Computed values

MnHfF6 (Fm-3m) by PET-OMat-S (machine-learned potential) (remark: without LO-TO splitting) => ω_max(Γ) 637 cm^-1
BaN2S2Sr4 (C2/m) by r2SCAN+SOC => formation energy per atom -1.4 eV/atom
Sb2Se2Te (R-3m), -3% axial strain along [0001] at fixed cross-section by r2SCAN+D3(BJ) => theoretical lowest direct band-gap energy E_dir 0.396 eV
Ba2SrSiCl2 (Immm) by r2SCAN+rVV10 => formation energy per atom -1.7 eV/atom
HfN2SeZr (C2/m) by PBEsol => theoretical electronic band gap 0.4 eV
Ba2CaNbO9SrTa (P3m1) by AM05 (remark: doubtful: the cell and its end members may not have kept one structure) => excess enthalpy over a mechanical mixture of P3m1 Ba3SrTaNbO9 and P3m1 Ca3SrTaNbO9 18.81 meV per atom
BiF6In (R-3) by PBEsol (remark: doubtful) => conduction-band effective mass 0.64 m_0
HfN4Ti2Zr (Pmmm) by r2SCAN => mean atomic volume 11 Å3/atom
Cl2Na (C2/m) by HSE06 (remark: doubtful: it relaxed to a cell whose proportions differ from the given one's by over 8%) => lowest ω_opt(Γ) (< 0 if imaginary) 31.65 cm^-1
CsI2O6Rb (Pm) by LDA => mean atomic volume 18 Å3/atom
F6GaKSn (P312) by HSE06 => theoretical lowest direct band-gap energy E_dir 5.275 eV, harmonic average of the effective mass of holes over crystal directions 1.137 m_0
Ca8CoPt (Fm-3m) by r2SCAN+rVV10 => mean atomic volume 35 Å3/atom
CoFeRe (P3m1) by HLE17 => mean density of states in a window of roughly ±0.2 eV centred on E_F 1.153 states/eV per atom, mean magnitude of the group velocity on the Fermi surface 3.437 10⁵ m/s, spin polarisation of the electronic states near the Fermi level -35.88 %, largest local spin magnetic moment μ_spin 2.744 Bohr magnetons
HfMoS8W2 (P3m1) by r2SCAN+rVV10 => mean atomic volume 19 Å3/atom
AgI6Na2Y (R3) by MACE-MPA-0 (machine-learned potential) => mean atomic volume 41 Å3/atom
Ba5O15Ta4 (P-3m1), ε_[1-100] = +1.6%, uniaxial by PBEsol (remark: without LO-TO splitting) => ω_max(Γ) 846 cm^-1
CaO3 (Aea2) by PBEsol => B_0 79 GPa
CoCrFeGe (F-43m) by PBEsol+DMFT => highest long-lived on-site d-electron moment in the paramagnetic (PM) phase 2.278 Bohr magnetons, largest instantaneous d-shell magnetic moment 2.566 Bohr magnetons
orthorhombic tridymite (silica) (C2221), (100) biaxial strain, ε = -1% by PBEsol => theoretical lowest direct band-gap energy E_dir 5.651 eV [experimental value: unstrained SiO2 (P42/mnm): optical gap 8.75 eV (single crystal, 290 K, optical absorption threshold)]
AuCa3Pt2 (P4/mmm) by PBEsol (remark: without LO-TO splitting) => ω_max(Γ) 257 cm^-1
SrC2 (C2/m), on the lattice of CaC2 by GW (G₀W₀@r2SCAN) => theoretical lowest direct band-gap energy E_dir 3.993 eV
CuHf3Zn2 (P4/mmm) by PBEsol (remark: without LO-TO splitting) => ω_max(Γ) 174 cm^-1
Hf3Rh (Fm-3m) by LDA => mean density of states in a window of roughly ±0.2 eV centred on E_F 1.196 states/eV per atom, mean magnitude of the group velocity on the Fermi surface 3.968 10⁵ m/s
Hf2MoNb3 (Cmmm) by r2SCAN => theoretical electronic band gap 0.0 eV